At the DFT-LDA level, triclinic C6H11NSe5 (space group #1) shows a calculated band gap Eg of 1.35 eV.
According to TASK, tetragonal CrMgSi4O10 (space group #130) has a magnetization M of 0.25 Bohr magnetons per atom.
According to GGA-PBEsol, cubic MgPb3O (space group #221) has a volume per atom of 24.5 Å³ per atom.
At the PET-OMAD-S (machine-learned potential) level, hexagonal AlNb2TiC2 (space group #194) shows a formation energy from the elements of -0.72 eV atom⁻¹.
According to r²SCAN, Li2LaSbTe3S (space group Pm) (remark: doubtful) has an effective mass of electrons of 0.44 mₑ.
At the HSE06+D3(BJ) level, hexagonal SiS2 (space group #182) shows a calculated band gap Eg of 2.51 eV.
At the r²SCAN+D3(BJ) level, monoclinic SnGeS2Se2 (space group #8) (remark: doubtful) shows a harmonic mean of the directional hole effective masses of 0.582 mₑ.
At the GGA-PBEsol level, trigonal MgSr2S3 (space group #164) shows a formation energy from the elements of -1.90 eV atom⁻¹.
At the v2-sregTM level, tetragonal Pd2Fe5Cr (space group #139) (same cell size and shape as CrFe5Cu2) (remark: doubtful) shows a calculated band gap Eg of 0.00 eV.
According to r²SCAN, Y4FeZn3 (space group P4/mmm) has a DOS near EF (about ±0.2 eV) of 1.004 states/eV per atom, a spin polarization ratio near the Fermi energy of -33.30 % and a maximum site-projected spin moment of 2.811 μ_B.
According to r²SCAN+rVV10, orthorhombic PbSiC2 (space group #25) has a volume per atom of 15.7 Å³ per atom.
At the r²SCAN level, rhombohedral Hg3CdS2Te2 (space group #160) (+1% uniaxial deformation along [1-100]) shows a volume per atom of 30.7 Å³ per atom.
At the MS0 level, hexagonal Mn (space group #194) shows a volume per atom of 10.2 Å³ per atom. In the lab, Mn (I-43m) shows a volume of 12.20 Å³/atom (diffraction).
At the GGA-PBEsol level, rhombohedral Mo4V3 (space group #148) shows a volume per atom of 14.2 Å³ per atom.
At the GGA-PBEsol level, orthorhombic Ca2CdPBi (space group #36) shows a volume per atom of 26.2 Å³ per atom.
At the LAK level, monoclinic SnPb7S6Se2 (space group #10) shows a calculated band gap Eg of 0.70 eV.
According to PET-OMat-S (machine-learned potential), CuAuBiSn2 (space group P3m1) has an elastic tensor component C44 of 20.45 GPa, an isotropic Poisson ratio (VRH) of 0.394, a polycrystalline P-wave velocity of 2.737 km s⁻¹, a polycrystalline shear wave velocity of 1.147 km s⁻¹ and a Debye temperature from elastic constants of 132.9 K.
At the GGA-PBEsol level, tetragonal InAuSe2 (space group #122) shows a calculated band gap Eg of 0.00 eV.
At the DFT-LDA level, Pb3GeSe4 (space group Pm) (P1 order) (remark: doubtful: it includes the strain energy of another functional's geometry) shows a formation energy from the elements of -0.25 eV atom⁻¹.
According to DFT-LDA, hexagonal MnNbAs (space group #189) (remark: not the ground state; doubtful: it relaxed to a cell whose proportions differ from the given one's by over 8%) has a DOS near EF (about ±0.2 eV) of 0.881 states/eV per atom, a spin polarization ratio near the Fermi energy of -20.87 %, a VRH shear modulus G of 88.42 GPa, an E_Hill of 236.2 GPa, an elastic tensor component C11 of 345.2 GPa and an elastic tensor component C12 of 160.1 GPa.
At the GGA-PBEsol level, tetragonal Fe2ZnO4 (space group #141) shows a reflectance R at λ = 589 nm of 16.01 %, an index of refraction n for 589 nm light of 2.250, an extinction coefficient κ (λ = 589 nm) of 0.392, an index of refraction n for 193 nm light of 1.132 and an extinction coefficient κ (λ = 193 nm) of 1.035. Measurements on Fe2ZnO4 (franklinite, Fd-3m) find a refractive index of 2.36 (at 589 nm).
According to WC, tetragonal AlPdLa2 (space group #123) (remark: doubtful: it includes the strain energy of another functional's geometry) has a formation energy from the elements of -0.44 eV atom⁻¹.
At the GGA-PBEsol level, SrCdSSe (space group R3m) shows a bulk elastic modulus of 60 GPa.
According to r²SCAN, monoclinic Ag2Au6Mn (space group #12) (biaxially strained by -1.2% in the (100) plane) has a magnetization M of 0.49 Bohr magnetons per atom.
At the GGA-PBEsol level, orthorhombic MoTaCr2C4 (space group #25) (-1.5% uniaxial deformation along [010]) shows a DOS near EF (about ±0.2 eV) of 0.472 states/eV per atom, an E_strain of 5.224 meV per atom and a uniaxial stress (tension positive) of -11.42 GPa.
At the r²SCAN level, rhombohedral GaTlF6 (space group #148) (same cell size and shape as InGaF6) shows an average nearest-neighbor distance at the 6-coordinate Tl site of 2.171 Å.
At the OFR2 level, orthorhombic Cd2SnCaO4 (space group #25) shows a calculated band gap Eg of 1.15 eV.
According to MVS, tetragonal PdMnN2 (space group #122) has a DOS near EF (about ±0.2 eV) of 0.787 states/eV per atom.
According to PET-OMat-S (machine-learned potential), cubic InNi2 (space group #227) has a Debye temperature from elastic constants of 280.1 K.
According to GGA-PBEsol, trigonal Au2Pd7 (space group #162) has a DOS near EF (about ±0.2 eV) of 1.607 states/eV per atom.
According to PET-OMat-S (machine-learned potential), Ta2Nb2Ni5 (space group Immm) (on the lattice of Ta2Nb2Ir5) has a VRH shear modulus G of 18.27 GPa, an E_Hill of 49.92 GPa, an isotropic Poisson ratio (VRH) of 0.366, a polycrystalline P-wave velocity of 2.997 km s⁻¹, a polycrystalline shear wave velocity of 1.377 km s⁻¹ and a Debye temperature from elastic constants of 182.9 K.
At the r²SCAN+SOC level, Mo4AgGeC2 (space group P-6m2) shows a formation energy from the elements of 0.04 eV atom⁻¹.